Calculated properties

According to PET-OMat-S (machine-learned potential), orthorhombic ordered InP0.5As0.5 in Pmn21 has a cell volume per atom of 28.0 A^3/atom.
At the DFT (PBEsol) level, trigonal As2In6P3Sb in P31m shows a cell volume per atom of 27.7 A^3/atom.
According to LAK, rhombohedral Al2InO6Sc in R3 has a cell volume per atom of 10.2 A^3/atom.
According to SevenNet-l3i5 (machine-learned potential), orthorhombic Al2O6ScY in Imm2 has a cell volume per atom of 10.1 A^3/atom.
At the DFT-LDA level, tetragonal ordered Ni6Al0.5Ga0.5Si in I4/mmm shows a cell volume per atom of 10.3 A^3/atom.
When AlAs (F-43m) is measured, the volume is 22.67 Å³/atom (diffraction). At the DFT (PBEsol) level, wurtzite AlAs in P63mc shows a cell volume per atom of 22.9 A^3/atom.
According to PET-OMat-S (machine-learned potential), monoclinic Mg3Pb2Se6Sn in C2/m has a cell volume per atom of 25.1 A^3/atom.
According to PET-OMAD-S+D3(BJ) (machine-learned potential), trigonal As2BGa2Sb in P3m1 has a cell volume per atom of 20.4 A^3/atom.
According to AM05, chalcopyrite-type zinc tin antimonide has a cell volume per atom of 32.0 A^3/atom.
Measurements on MgAl2S4 (Pnma) find a volume of 19.10 Å³/atom (diffraction). At the PET-OMAD-S (machine-learned potential) level, spinel magnesium thioaluminate shows a cell volume per atom of 18.7 A^3/atom.
According to PBE+D3(BJ), hexagonal ordered In0.5Ga0.5Te in P-6m2 has a cell volume per atom of 32.3 A^3/atom.
In experiments on CrVO4 (Cmcm), the volume is 11.38 Å³/atom (diffraction). At the SevenNet-0 (machine-learned potential) level, orthorhombic chromium vanadate shows a cell volume per atom of 12.3 A^3/atom.
According to DFT (PBEsol), tetragonal CHfNTi in P4/mmm has a cell volume per atom of 10.8 A^3/atom.
According to PBE+D3(BJ), trigonal HfIP in P3m1 has a cell volume per atom of 26.1 A^3/atom.
At the SevenNet-l3i5 (machine-learned potential) level, Mn2SiGe in P21 shows a cell volume per atom of 12.4 A^3/atom.
In the lab, BP (F-43m) shows a volume of 11.68 Å³/atom (diffraction). According to DFT (PBE), c-boron phosphide has a cell volume per atom of 11.7 A^3/atom.
According to PET-MAD-S 1.6 (machine-learned potential), monoclinic ordered In0.5Ga0.5As0.5Sb0.25P0.25 in Pm has a cell volume per atom of 26.2 A^3/atom.
Experimentally, Al (Fm-3m) has a volume of 16.41 Å³/atom (diffraction). At the RPBE+D3 level, fcc aluminum shows a cell volume per atom of 16.1 A^3/atom.
At the DFT (PBE) level, B2 CoTi in Pm-3m shows a cell volume per atom of 13.1 A^3/atom.
At the DFT (PBEsol) level, rhombohedral ordered In0.6Ga0.4P0.6As0.4 in R3m shows a cell volume per atom of 24.3 A^3/atom.
According to DFT (PBEsol), orthorhombic AgAu2In4Sn3 in Amm2 has a cell volume per atom of 22.8 A^3/atom.
In experiments on LuTaO4 (P2/c), the volume is 11.92 Å³/atom (diffraction). At the r2SCAN meta-GGA level, monoclinic lutetium tantalate (LuTaO4) in Pc shows a cell volume per atom of 12.1 A^3/atom.
According to PET-OMAD-S (machine-learned potential), orthorhombic Ag2Cu3Mg3 in C222 has a cell volume per atom of 15.3 A^3/atom.
According to DFT (PBEsol), ScIn3O6 in R3 has a cell volume per atom of 12.4 A^3/atom.
Experimentally, Cu (Fm-3m) has a volume of 11.49 Å³/atom (180 K, diffraction). According to DFT (PBEsol), fcc copper has a cell volume per atom of 11.5 A^3/atom.
At the DFT (PBEsol) level, monoclinic AlGaInO6Sc in Cm shows a cell volume per atom of 11.8 A^3/atom.
According to SevenNet-l3i5+D3(BJ) (machine-learned potential), BaSr3F4Cl4 in I4mm has a cell volume per atom of 20.8 A^3/atom.
According to PET-MAD-S 1.6 (machine-learned potential), monoclinic CGeSi2 in Cm has a cell volume per atom of 14.8 A^3/atom.
At the PBE+D3(BJ) level, MoReS4 in Cm shows a cell volume per atom of 17.0 A^3/atom.
According to DFT (PBEsol), MgCdS2 in R3m has a cell volume per atom of 23.6 A^3/atom.
According to DFT-LDA, cubic aluminum phosphide has a cell volume per atom of 20.2 A^3/atom.
At the Stillinger-Weber (force field) level, Cd3Hg3SeS2Te3 in Cm shows a cell volume per atom of 29.7 A^3/atom.